Calculated properties

body-centered tetragonal zinc oxide, uniaxial [001] strain of +1%
functional: PBE
volume: 13.0 Å³ per atom
observed: unstrained ZnO (P63mc): volume = 11.80 Å³/atom (diffraction)